Calculated properties

We ran r2SCAN+rVV10 on niobium selenide (Nb3Se2) (space group I4/mmm, #139) and found that its magnetization M is 0.00 μB per atom.

We ran r2SCAN+U on Co2SiO4 (space group Fd-3m, #227) and found that its atomic volume is 9.7 Å³/atom. As measured, Co2SiO4 (Pnma) has a volume of 10.57 Å³/atom (diffraction).

We ran r2SCAN on LiAl2SiB6O13(OH)3 (space group Cm) and found that its atomic volume is 6.8 Å³/atom.

We ran r2SCAN on B4C (space group Cc, #9) and found that its E_form is -0.12 eV per atom. In the lab, B4C (R-3m) shows a formation enthalpy of -0.1484 eV/atom (298 K).